DFT results

WTe2, nanosheet
functional: PBE
computed lowest direct bandgap: 1.001 eV

Ti2PtAl5 (No. 3)
functional: PBE
density of states N(E) averaged over approximately E_F ± 0.2 eV: 0.564 states/eV per atom

Zr3GeO8 (No. 121), uniaxial strain ∥ [100]: +0.5%
functional: rigid-ion Morse (force field)
cell volume per atom: 11.2 Å³/atom
experiment: unstrained Zr3GeO8 (I-42m): volume = 10.91 Å³/atom (diffraction)

MgAgN (No. 62), +1.6% [100] uniaxial strain, lateral dimensions fixed
functional: PBEsol
average nearest-neighbour interatomic distance: 2.259 angstrom
d_min(Mg–first shell): 2.228 angstrom
first-shell Mg bond distance (max.): 2.240 angstrom

MgTiO3 (No. 140)
functional: PBE
lowest zone-center optical phonon frequency (negative if imaginary): -254.5 cm^-1

Ba2CoMoO6 (P4/mmm)
functional: PW91
magnetic moment: 0.29 Bohr magnetons per atom

GaAlSe3 (No. 12)
functional: PET-OMat-S (machine-learned potential)
remark: without LO-TO splitting
highest-frequency Γ mode without LO–TO splitting: 314 cm^-1

CdF2, sheet, +0.8% uniaxial strain along a shortest lattice vector
functional: PBEsol
remark: doubtful
direction-averaged hole mass m_h (harmonic mean): 1.905 m₀

GaAlN2 (P3m1), -1% uniaxial strain along [1-100]
functional: PBEsol+D3
electron effective mass m*: 0.23 m₀

La3Ti2FeO9 (No. 123), at 16 gigapascals
functional: PBE
density of states N(E) averaged over approximately E_F ± 0.4 eV: 0.315 states/eV per atom

Sr2NbSnO6 (No. 123)
functional: LAK
remark: doubtful: it includes the strain energy of another functional's geometry
formation enthalpy: -2.78 eV per atom

ScInN2 (R-3m)
functional: WC
computed lowest direct bandgap: 2.527 eV

LuTlTe2 (No. 140)
functional: SevenNet-0 (machine-learned potential)
cell volume per atom: 36.2 Å³/atom

La3Sc2P5 (No. 12), at 6 gigapascals
functional: PBE
computed energy band gap: 0.00 eV

AgCrTe2 (No. 160), (0001) plane strained biaxially by +3%
functional: LDA
highest spin magnetic moment among all atomic sites: 3.509 μB
strain energy per atom: 9.437 meV per atom
mean in-plane stress σ_∥ (positive = tensile): 2.007 GPa

ordered Hf0.25Zr0.25Ti0.5Se2 (No. 21), under biaxial strain of -2.25% in the (010) plane, other dimensions fixed
functional: GFN1-xTB (tight binding)
strain energy per atom: 15.73 meV per atom
mean in-plane stress σ_∥ (positive = tensile): -5.034 GPa

Mg2YCSb (No. 123)
functional: PBEsol
lowest zone-center optical phonon frequency (negative if imaginary): 71.10 cm^-1

wurtzite AlAs (P63mc), -1.5% biaxial strain in the (0001) plane
functional: GW (G₀W₀@PBE)
computed energy band gap: 2.25 eV
experiment: unstrained AlAs (zinc blende, F-43m): band gap = 2.1 eV (photoresponse of surface barrier contact)

TiCl4 (No. 13)
functional: HSE06
computed energy band gap: 3.67 eV

ordered Ga0.8Al0.2As0.4Sb0.6 (No. 160)
functional: PET-MAD-S 1.6 (machine-learned potential)
formation enthalpy: -0.30 eV per atom

WMoCuAl5 (P4/mmm), -3% biaxial strain in the (110) plane
functional: PBE
cell volume per atom: 14.1 Å³/atom

Sc2AlN3 (No. 164)
functional: LDA
computed lowest direct bandgap: 1.719 eV

CoGaAl (No. 216)
functional: r²SCAN
cell volume per atom: 14.8 Å³/atom

stannite Cu2ZnGeSe4 (I-42m), +3% biaxial strain in the (001) plane
functional: PBE+D3(BJ)
computed energy band gap: 0.00 eV
experiment: unstrained Cu2ZnGeSe4 (phase not stated): band gap = 1.63 eV (direct)

A15 Nb3Os (Pm-3n), +1% uniaxial strain along [001]
functional: SevenNet-l3i5 (machine-learned potential)
strain energy per atom: 0.809 meV per atom
tension-positive uniaxial stress: 1.485 GPa

Mo4S5Se3 (Cm), -3.6% biaxial strain in the (100) plane
functional: vdW-DF2
cell volume per atom: 20.5 Å³/atom

1T-PtSe2 (No. 164), (0001) plane strained biaxially by -2%
functional: MS2
computed energy band gap: 0.00 eV
experiment: PtSe2 (1T, P-3m1): band gap = 0.62 eV (film, bilayer, scanning tunneling spectroscopy)

LiBSiO4 (No. 82)
functional: LDA
remark: doubtful: it includes the strain energy of another functional's geometry
formation enthalpy: -2.93 eV per atom

ordered Si0.5Ge0.25Sn0.25 (No. 160)
functional: PBE
density of states N(E) averaged over approximately E_F ± 0.2 eV: 0.041 states/eV per atom

LiTiPd2 (No. 225)
functional: PET-OMAD-S (machine-learned potential)
formation enthalpy: -0.54 eV per atom

MnTiO2Br2, nanosheet
functional: PBEsol
remark: doubtful
work function φ: 5.60 eV

Tl4Ga4S3Se5 (P3m1), -1% biaxial strain in the (0001) plane
functional: PBE+D3(BJ)
remark: doubtful: the gap is so narrow that the bands may be inverted
electron effective mass m*: 0.05 m₀